Experiment gives Sb2AsS2 (C2/m) a volume of 24.04 Å³/atom (diffraction). When Sb2AsS2 (space group C2/m) is calculated with HSE06+D3, the cell volume per atom is 22 Å³ per atom.

We ran DFT (r2SCAN) on Zr4InC3 (space group P63/mmc) and found that its cell volume per atom is 16 Å³ per atom.

When Cu2O (Pn-3m) is measured, the volume is 12.97 Å³/atom (diffraction). When Cu2O (space group Pn-3m) is calculated with r2SCAN+rVV10, the cell volume per atom is 13 Å³ per atom.

When VOF (space group Pmn21) is calculated with r2SCAN+U, the cell volume per atom is 11 Å³ per atom.

We ran DFT (r2SCAN) on Y2Zr2N3 (space group C2/m) and found that its cell volume per atom is 15 Å³ per atom.

When ZnGaAlTe4 (space group I-4) is calculated with DFT (r2SCAN), the cell volume per atom is 31 Å³ per atom.

We ran r2SCAN+rVV10 on Sc3GaC (space group Pm-3m) and found that its cell volume per atom is 18 Å³ per atom.

When Dy3SbO3 (space group C2/m) is calculated with r2SCAN+rVV10, the cell volume per atom is 18 Å³ per atom.

When Hf2Ta2C3 (space group C2/m) is calculated with DFT (r2SCAN), the cell volume per atom is 13 Å³ per atom.

We ran r2SCAN+U on LaMo2O6 (space group P21) and found that its cell volume per atom is 14 Å³ per atom.

When Ca6HfO8 (space group Fm-3m) is calculated with hybrid DFT (HSE06), the cell volume per atom is 14 Å³ per atom.

We ran DFT (r2SCAN) on Y2CoRu3Si4 (space group P-4m2) and found that its cell volume per atom is 16 Å³ per atom.

When Fe-langasite Sr3Fe3SbSi2O14 is calculated with r2SCAN+U+rVV10, the cell volume per atom is 13 Å³ per atom.

We ran r2SCAN+rVV10 on Sc3Zr2Sb3 (space group P63/mcm) and found that its cell volume per atom is 23 Å³ per atom.

In experiments on Ba3Te2O9 (P63/mmc), the volume is 15.19 Å³/atom (diffraction). When Ba3Te2O9 (space group R-3c) is calculated with r2SCAN+rVV10, the cell volume per atom is 15 Å³ per atom.

We ran hybrid DFT (HSE06) on Ag2HgSiS4 (space group I-42m) and found that its cell volume per atom is 23 Å³ per atom.